- AsTeO4Br (P4/n): r2SCAN+rVV10 volume 18.7 Å³ per atom
- NbCoPd7 (Imm2): r²SCAN density 11.20 g/cm³, energy above competing phases 46 meV/atom, cohesive energy 4.66 eV/atom, states at Fermi level 0.55 per eV per atom
- Cu2FeGaRh2O7 (R3m): r2SCAN+U+rVV10 (remark: the magnetic order is undecided) largest atomic moment 3.61 μB, magnetisation 0.00 T
- Al2HfTe5 (P-1): r2SCAN+rVV10 formation energy -0.66 eV per atom
- Heusler-type Mn3Si: r²SCAN volume 11.2 Å³ per atom; vs measured: volume = 11.67 Å³/atom (diffraction)
- PoTeSe (P3m1): rev-vdW-DF2 formation energy -0.06 eV per atom
- ScGaO2 (P21/c): r²SCAN formation energy -2.73 eV per atom
- RhMo2Te4 (P-1): r2SCAN+rVV10 volume 25.1 Å³ per atom
- Ni2InAlO5 (P-1): r2SCAN+U formation energy -1.99 eV per atom
- SrCaAgF5 (R-3m): r²SCAN magnetic moment 0.00 μB per atom
- BaCo2SnN2 (P1): r²SCAN density 6.10 g/cm³, energy above competing phases 209 meV/atom, cohesive energy 4.19 eV/atom, states at Fermi level 0.52 per eV per atom
- ZrFeSn2 (P-4m2): r²SCAN density 7.88 g/cm³, energy above competing phases 43 meV/atom, cohesive energy 4.50 eV/atom, states at Fermi level 0.47 per eV per atom
- Ti4CrFeC4H2 (P4mm), double counting: fixed, bands: r2scan, kelvin: 600: r2SCAN+DMFT at 600 K with a fixed double counting, paramagnetic paramagnet's gap by DMFT 0.0 eV, paramagnet's largest lasting local moment along one axis by DMFT 1.38 μB, largest instantaneous local moment along one axis by DMFT 2.48 μB
- cubic Na3SbSe4: r2SCAN+rVV10 computed least direct gap 1.36 eV
- MgPtMoO6 (P42nm): r²SCAN volume 10.9 Å³ per atom
- Y3BO3N2 (P-6m2): r²SCAN density 4.41 g/cm³, energy above competing phases 109 meV/atom, cohesive energy 6.86 eV/atom
- ZrNbMoS5 (P3m1): r2SCAN+rVV10 volume 18.7 Å³ per atom
- NaAgCuAuS2 (Fddd): r²SCAN formation energy -0.49 eV per atom
- pyrite-type SiN2: r²SCAN shear modulus 369 GPa, Young's modulus 820 GPa
- CuScZrS4 (Imma), (011) face: r²SCAN surface energy 0.70 J/m²
- Cs2NiFeO4 (P-1): r2SCAN+U formation energy -1.47 eV per atom
- NiZrSnO6 (Pca21): r2SCAN+U+rVV10 magnetic moment 0.00 μB per atom
- Y3B2 (Pmma): r²SCAN formation energy -0.32 eV per atom
- TiAlAs2 (Cmc21): r2SCAN+rVV10 volume 19.9 Å³ per atom